Computed values

PET-MAD-S 1.6 (machine-learned potential) predicts that CuLiNa₆S₄ [No. 12] (remark: without LO-TO splitting) has a top optical phonon of 484 cm-1.
LDA gives BiTiSr₂O₆ [No. 123] (remark: without LO-TO splitting) a top optical phonon of 777 cm-1.
PBEsol predicts that 3C-SiC [F-43m] (-1% biaxial strain in the (111) plane) (remark: without LO-TO splitting) has a top optical phonon of 807 cm-1. Experiment gives unstrained SiC (3C (zinc blende), F-43m) a highest zone-centre phonon of 797.5 cm⁻¹ (292 K, FTIR reflectance).
PBE predicts that CdHg2Te3 [C2] (-1.5% uniaxial strain along [100]) (remark: without LO-TO splitting) has a top optical phonon of 174 cm-1.
r²SCAN predicts that Ba3P [P63/mcm] (at 2 GPa) (remark: without LO-TO splitting) has a top optical phonon of 266 cm-1.
SevenNet-0 (machine-learned potential) gives alpha-moly disilicide (remark: without LO-TO splitting) a top optical phonon of 340 cm-1. In experiments on it, the highest zone-centre phonon is 440 cm⁻¹ (Raman scattering).
vdW-DF-cx predicts that cuprite-type argentous oxide (remark: without LO-TO splitting) has a top optical phonon of 558 cm-1. Measurements on it find a highest zone-centre phonon of 540 cm⁻¹ (powder, 300 K, far-infrared absorption).
PET-OMAD-S (machine-learned potential) predicts that MoTa₂O₈ [No. 65] (remark: without LO-TO splitting) has a top optical phonon of 936 cm-1.
PBEsol predicts that LiBGeO4 [I-4] (-2.4% biaxial strain in the (001) plane) (remark: without LO-TO splitting) has a top optical phonon of 927 cm-1.
optB88-vdW gives Rh₂LiAs [No. 225] (under an applied pressure of 3 GPa) (remark: without LO-TO splitting) a top optical phonon of 426 cm-1.
PET-OMat-S (machine-learned potential) gives Hg₂BaP₂ [No. 164] (remark: without LO-TO splitting) a top optical phonon of 195 cm-1.
PET-MAD-S 1.6 (machine-learned potential) gives GaAlNBi [Pmm2] (remark: without LO-TO splitting) a top optical phonon of 743 cm-1.
SevenNet-l3i5 (machine-learned potential) predicts that Sr6SiGeO2 [Imm2] (remark: without LO-TO splitting) has a top optical phonon of 272 cm-1.
PBE+D3(BJ) gives AlGa₃In₂Sb₆ [No. 156] (remark: without LO-TO splitting) a top optical phonon of 322 cm-1.
LDA predicts that TiSiO₄ (titanium orthosilicate) [No. 187] (+2% uniaxial strain parallel to [11̄00]) (remark: without LO-TO splitting) has a top optical phonon of 1203 cm-1.
PBEsol predicts that ZnCd₂MgSe₄ [No. 38] (-2.4% uniaxial strain parallel to [100]) (remark: without LO-TO splitting) has a top optical phonon of 293 cm-1.
MACE-MPA-0 (machine-learned potential) gives Sn₂Ag₃Ni₃ [No. 25] (remark: without LO-TO splitting) a top optical phonon of 184 cm-1.
PET-OMAD-S (machine-learned potential) predicts that PbGeSTe [No. 59] (remark: without LO-TO splitting) has a top optical phonon of 172 cm-1.
MACE-MPA-0 (machine-learned potential) gives TiPrO₂S [No. 123] (remark: not the ground state; without LO-TO splitting) a top optical phonon of 374 cm-1.
PET-MAD-S 1.6+D3(BJ) (machine-learned potential) gives NbMo2ReS8 [Imm2] (remark: without LO-TO splitting) a top optical phonon of 440 cm-1.
PBEsol gives ZnMg₂O₃ [No. 164] (-1% uniaxial strain parallel to [0001]) (remark: without LO-TO splitting) a top optical phonon of 618 cm-1.
rigid-ion Morse (force field) gives rutile tin(IV) oxide (under biaxial strain of +1.5% in the (001) plane, other dimensions fixed) (remark: without LO-TO splitting) a top optical phonon of 815 cm-1. Measurements on unstrained SnO2 (rutile, P42/mnm) find a highest zone-centre phonon of 782 cm⁻¹ (single crystal, B2g, Raman active).
SevenNet-l3i5+D3(BJ) (machine-learned potential) predicts that ZnMg₄O₅ [No. 71] (remark: without LO-TO splitting) has a top optical phonon of 602 cm-1.
PET-OMat-S (machine-learned potential) gives Li2ZnTaO4 [P-6m2] (remark: without LO-TO splitting) a top optical phonon of 777 cm-1.
SevenNet-l3i5 (machine-learned potential) gives Pb₂HfBa₃O₉ [No. 38] (remark: without LO-TO splitting) a top optical phonon of 696 cm-1.
PBEsol gives tetragonal diplatinum silicide (+3.6% equibiaxial strain in (110)) (remark: without LO-TO splitting) a top optical phonon of 300 cm-1.
PBE gives Bi₂O₂Se (bismuth oxyselenide) [No. 139] (under an applied pressure of 4.5 GPa) (remark: without LO-TO splitting) a top optical phonon of 443 cm-1.
PET-MAD-S 1.6 (machine-learned potential) gives YLaSb₂ [No. 123] (remark: without LO-TO splitting) a top optical phonon of 148 cm-1.
SevenNet-l3i5 (machine-learned potential) predicts that TlZn₂Li [No. 139] (remark: without LO-TO splitting) has a top optical phonon of 294 cm-1.
LDA predicts that SiZrO₄ [No. 65] (remark: without LO-TO splitting) has a top optical phonon of 851 cm-1. Experimentally, SiZrO4 (zircon, tetragonal, I41/amd) has a highest zone-centre phonon of 1008 cm⁻¹ (Raman spectroscopy).
MACE-MPA-0 (machine-learned potential) predicts that Co₆AlTa [No. 187] (remark: without LO-TO splitting) has a top optical phonon of 325 cm-1.
PBE predicts that Ti₂HfPb₃O₉ [No. 99] (remark: without LO-TO splitting) has a top optical phonon of 848 cm-1.